Calculated properties

r2SCAN+U gives NaV(SO₄)F₂ in No. 11 a density of 2.83 g/cm³ and an energy above competing phases of 44 meV/atom.
r2SCAN+rVV10 predicts that Mg₂NiP₂ in No. 65 has a volume of 16 Å³/atom.
r2SCAN+DMFT at 600 K with a fixed double counting, paramagnetic gives Ti₂FeCo₂Sb₃ in No. 156 (double counting: fixed, kelvin: 600) a paramagnet's gap by DMFT of 0.0 eV, a paramagnet's largest lasting local moment along one axis by DMFT of 2.01 μB and a largest instantaneous local moment along one axis by DMFT of 2.42 μB.
r2SCAN+U predicts that Mn2O3 in Pbcn has a volume of 10 Å³/atom. In experiments on Mn2O3 (Ia-3), the volume is 10.44 Å³/atom (diffraction).